C2H4Li2N2O6S (P21/c): calculated and measured properties

Volume: calculated: r²SCAN+rVV10 9.36 Å³/atom | expt.: 9.63 Å³/atom (110 K, diffraction)